First-principles data

tetragonal Ni2CoMgC (P4/mmm) by DFT-HSE06 (remark: doubtful: it includes the strain energy of another functional's geometry) -> formation energy from the elements -0.03 eV atom⁻¹
trigonal Zn5Mg3S5Se3 (P3m1) by PET-OMat-S+D3(BJ) (machine-learned potential) -> formation energy from the elements -1.02 eV atom⁻¹
monoclinic SrH4O2Cl2 (C2/m) by DFT (LDA) -> formation energy from the elements -1.73 eV atom⁻¹ [measured: SrH4O2Cl2 (C2/c): formation enthalpy -1437 kJ/mol (298.15 K)]
tetragonal In2ZnHf (P4/mmm) by DFT-r2SCAN -> formation energy from the elements -0.20 eV atom⁻¹
rhombohedral Pb3Ge2S2Se3 (R3m) by DFT-HSE06 -> formation energy from the elements -0.39 eV atom⁻¹
tetragonal CuLa2Ba (P4mm) by DFT-HSE06 -> formation energy from the elements 0.03 eV atom⁻¹
AgCu2AsTe4 (I-42m) by rev-vdW-DF2 -> formation energy from the elements 0.05 eV atom⁻¹
tetragonal Pt2W (I4/mmm) by DFT-PBEsol -> formation energy from the elements -0.22 eV atom⁻¹
monoclinic PbGa2HgBr4 (C2/m) by DFT-PBEsol -> formation energy from the elements -0.66 eV atom⁻¹
MnP-type RhAs by DFT-PBEsol -> formation energy from the elements -0.51 eV atom⁻¹
Ru2CuAl (P4/mmm) by LAK -> formation energy from the elements -0.19 eV atom⁻¹
trigonal Zn2Mg2S3Te (P3m1) by mBEEF -> formation energy from the elements -1.03 eV atom⁻¹
hexagonal PbNaSb (P63mc) by AM05 -> formation energy from the elements -0.17 eV atom⁻¹
tetragonal CaLiN (P42/mmc) by PET-MAD-S 1.6 (machine-learned potential) -> formation energy from the elements -0.78 eV atom⁻¹ [measured: CaLiN (Pnma): formation enthalpy -217 kJ/mol (powder, high-temperature oxide melt drop solution calorimetry)]
orthorhombic Pb2OFI (Cmme) by MS1 -> formation energy from the elements -1.39 eV atom⁻¹
rhombohedral ZnGeN2 (R3m) by DFT (LDA) (remark: doubtful: it includes the strain energy of another functional's geometry) -> formation energy from the elements -0.43 eV atom⁻¹
rhombohedral V2BaAs2O11 (R-3m) by DFT-HSE06 -> formation energy from the elements -1.94 eV atom⁻¹
rhombohedral CuSiAsSe (R3m) by DFT-r2SCAN -> formation energy from the elements -0.23 eV atom⁻¹
tetragonal GaInCu2Te4 (I-4) by PET-OMat-S (machine-learned potential) -> formation energy from the elements -0.28 eV atom⁻¹
tetragonal Zn5STe4 (I-4) by DFT-r2SCAN -> formation energy from the elements -0.63 eV atom⁻¹
cubic SnPdPtMg (F-43m) by DFT-r2SCAN -> formation energy from the elements -0.68 eV atom⁻¹
trigonal SnMo3S6Se2 (P3m1) by rVV10 -> formation energy from the elements -0.62 eV atom⁻¹
tetragonal Fe2Na2OSe2 (I4/mmm) by DFT-r2SCAN -> formation energy from the elements -1.04 eV atom⁻¹
LuCuCd (P63/mmc) by MS0 -> formation energy from the elements -0.23 eV atom⁻¹